Crystal	Space group	System	Functional	Remark	Result	expt.
CaCsP	P4/nmm	-	r²SCAN	-	hole mass (harmonic mean over directions) 1.244 m_e	-
Ba3SrTa2S9	P-3m1	-	r²SCAN+D3(BJ)-ATM	-	calculated band gap 0.93 eV	-
ScAl5N6	P31m	-	r²SCAN	doubtful	hole mass (harmonic mean over directions) 1.198 m_e	-
NbO4Sr2	I4/mmm	-	HISS	-	density of states within about 0.2 eV of the Fermi level 0.264 states/eV per atom	-
GaHgSSe	R3m	-	r²SCAN+D3(BJ)	-	density 6.663 g/cm³; mean distance to the nearest neighbour 2.487 Å; lattice constant a 3.728 Å; mean distance from the Hg site to its 4 nearest neighbours 2.597 Å	-
stannite Ag2CoS4Sn	-	-0.8% biaxial strain in the (100) plane	HISS	-	net magnetic moment 0.00 μB per atom	-
AlAuMgPt	F-43m	-	GGA-PBEsol	-	resistivity at 300 K 10.4 μΩ cm	-
YHgO6I	P312	-	r²SCAN	-	volume 13.7 Å³ per atom	-
K3Zn2F7	I4/mmm	-	PBE0	-	calculated smallest direct gap 8.749 eV	-
Ag2CdSiS4	Pmn21	+0.8% biaxial strain in the (010) plane	HSE	-	lowest optical phonon at the zone centre (negative if imaginary) 35.97 cm⁻¹	-
Ag4S3SeSn2Te2	P1	-	GGA-PBEsol	-	bulk modulus 52 GPa	-
Co2Ge2ScZn	P-3m1	-	LDA	-	volume 13.6 Å³ per atom	-
orthorhombic LaScO3	Pnma	-0.8% biaxial strain in the (001) plane	GW (G0W0@HSE06)	-	calculated smallest direct gap 6.792 eV	unstrained LaScO3 (Pnma): band gap 6.0 eV (onset of optical conductivity)
CoMn	Pm-3m	-	HISS	-	calculated band gap 0.00 eV	-
potassium hexafluoroplatinate(V) (KPtF6)	R-3	-	HSE	-	calculated band gap 0.00 eV	-
O9Se4	R-3	-1% biaxial strain in the (0001) plane	r²SCAN+D3(BJ)	-	energy relative to the unstrained cell 0.784 meV/atom; mean in-plane stress, positive in tension -0.981 GPa	-
BaMg2Zn	R3m	-	GGA-PBEsol	-	elastic Debye temperature 196.9 K	-
CdHg3Se6Zn2	Cm	-	PET-OMAD-S (machine-learned potential)	-	shear modulus (Hill average) 17.39 GPa; Young's modulus (Hill average) 47.04 GPa; highest zone-centre vibration of the computed cell 214.1 cm⁻¹; energy of mixing from Hg2ZnSe3 and Cd2ZnSe3 in the P3m1 structure 1.567 meV/atom; Poisson's ratio (Hill average) 0.352; longitudinal speed of sound in a polycrystal 3.325 km/s	-
Ag2CdSe2SiTe2	Fmm2	-	rVV10	-	density of states within about 0.2 eV of the Fermi level 0.049 states/eV per atom	-
MoSiY	P4/nmm	-	HSE	-	volume 19.2 Å³ per atom	-
alpha-tin monosulfide	Pnma	+3% biaxial strain in the (001) plane, other dimensions held	GGA-PBEsol	-	lowest optical phonon at the zone centre (negative if imaginary) 33.01 cm⁻¹	-
AlAu2LaZn	I-4m2	-	PET-OMat-S (machine-learned potential)	-	elastic constant C44 30.42 GPa; Poisson's ratio (Hill average) 0.413; longitudinal speed of sound in a polycrystal 3.329 km/s; transverse speed of sound in a polycrystal 1.284 km/s; elastic Debye temperature 156.3 K	-
RaSe3Sr2	P-3m1	+2% biaxial strain in the (11-20) plane, other dimensions held	HSE06+BSE	-	refractive index at 589 nm with excitons 2.559	-
CsLa2NaTe4	P2/m	-	MACE-MPA-0 (machine-learned potential)	-	formation energy -1.44 eV per atom	-